formula & space group & case & theory & mean atomic volume [Å3/atom] & observed \\
\hline
AlCu$_{3}$S$_{4}$ & I$\bar{4}$2m & - & HSE & 18.1 & - \\
Y3Co2Pd & P4/mmm & - & GGA-PBEsol & 18.9 & - \\
GaAl$_{3}$As$_{2}$Bi$_{2}$ & P3m1 & - & MS-B86bl & 27.8 & - \\
SnGeSi$_{6}$ & Pmm2 & - & GFN1-xTB (tight binding) & 23.3 & - \\
Rb3KSe2 & P-4m2 & - & HSE & 42.4 & - \\
SnCu$_{2}$Au$_{2}$Sb & I4mm & -2% biaxial strain in the (001) plane & HSE & 18.3 & - \\
SrPbF6 & Fm-3m & - & r²SCAN & 22.5 & SrPbF6 (P42/mmc): volume = 15.20 Å³/atom (diffraction) \\
CuCrSe$_{2}$ (copper chromium diselenide) & R3m & at 5 GPa & HSE & 18.2 & CuCrSe2 (R3m) at ambient pressure: volume = 18.89 Å³/atom (diffraction) \\
8H-zinc(II) sulfide & - & - & Stillinger-Weber (force field) & 19.7 & volume = 19.71 Å³/atom (8-layer polytype, diffraction) \\
AuAgCs$_{2}$Te$_{2}$ & P$\bar{6}$m2 & -1% uniaxial strain along [0001] & PET-OMat-S+D3(BJ) (machine-learned potential) & 36.2 & - \\
Pd$_{2}$Nb & Immm & - & PET-MAD-S 1.6 (machine-learned potential) & 15.6 & - \\
AlP (aluminium phosphide) & P4$_{2}$/mnm & - & SevenNet-0 (machine-learned potential) & 21.3 & - \\
scheelite-type scandium vanadate & - & - & OFR2 & 10.3 & ScVO4 (I41/amd): volume = 11.72 Å³/atom (diffraction) \\
Cd$_{3}$SbBr$_{2}$Cl & Pm & - & PET-OMAD-S (machine-learned potential) & 37.1 & - \\
In$_{4}$P$_{2}$AsSb & I$\bar{4}$ & - & PET-OMat-S (machine-learned potential) & 29.5 & - \\
AlNiRuTa & F$\bar{4}$3m & - & HISS & 13.8 & - \\
Rb2NaLiZn2Se4 & C222 & - & vdW-DF2 & 27.9 & - \\
NbC & Amm2 & - & OFR2 & 11.5 & NbC (Fm-3m): volume = 11.16 Å³/atom (diffraction) \\
Zn$_{2}$HgSeTe$_{2}$ & Imm2 & - & HSE & 29.0 & - \\
Zr$_{3}$HfSc & Cm & - & optB86b-vdW & 22.5 & - \\
V$_{3}$Ta$_{3}$Se$_{4}$ & Amm2 & - & rVV10 & 18.7 & - \\
GaLuB$_{2}$O$_{6}$ & R$\bar{3}$ & - & PET-OMAD-S (machine-learned potential) & 10.0 & - \\
B$_{4}$N$_{2}$PAs & Pmm2 & - & PET-MAD-S 1.6 (machine-learned potential) & 9.2 & - \\
Ra2AuInO4 & P4/mmm & -0.75% biaxial strain in the (110) plane & HSE & 18.8 & - \\